DFT results

TM gives GaSiCN (space group P3m1) a volume of 10.7 Å³/atom.
DFT (r2SCAN) gives Ba2STe (space group P4/mmm, tetragonal) a volume of 38.9 Å³/atom.
When SiSe2 (Ibam) is measured, the volume is 28.25 Å³/atom (diffraction). r2SCAN+rVV10 gives SiSe2 (silicon diselenide) (space group Ibam, orthorhombic) (remark: doubtful: it relaxed to a cell whose proportions differ from the given one's by over 8%) a volume of 28.0 Å³/atom.
DFT (PBEsol) predicts that LaCu2GeSi (space group I4mm, tetragonal) has a volume of 17.1 Å³/atom.
DFT (r2SCAN) predicts that LiZn2AlSe4 (space group I-42m, tetragonal) has a volume of 22.8 Å³/atom.
PET-OMat-S (machine-learned potential) gives NbRu3 (space group I4/mmm, tetragonal) a volume of 14.9 Å³/atom.
Experimentally, unstrained Ba2SnO4 (I4/mmm) has a volume of 16.17 Å³/atom (diffraction). optB88-vdW predicts that Ruddlesden-Popper barium orthostannate (-0.8% (001) biaxial strain) has a volume of 17.1 Å³/atom.
r2SCAN+rVV10+SOC gives PbSnSeTe (space group P2_1/m, monoclinic) a volume of 30.2 Å³/atom.
PET-MAD-S 1.6 (machine-learned potential) predicts that La2HfZrO7 (space group Cm) has a volume of 18.0 Å³/atom.
DFT (r2SCAN) predicts that SrCa2Ga (space group P4/mmm, tetragonal) has a volume of 35.9 Å³/atom.
OFR2 gives CrB-type YSi (space group Cmcm) (+1.6% uniaxial strain along [100]) a volume of 21.5 Å³/atom.
hybrid DFT (HSE06) predicts that Au3Ag2In (space group P-6m2, hexagonal) has a volume of 18.5 Å³/atom.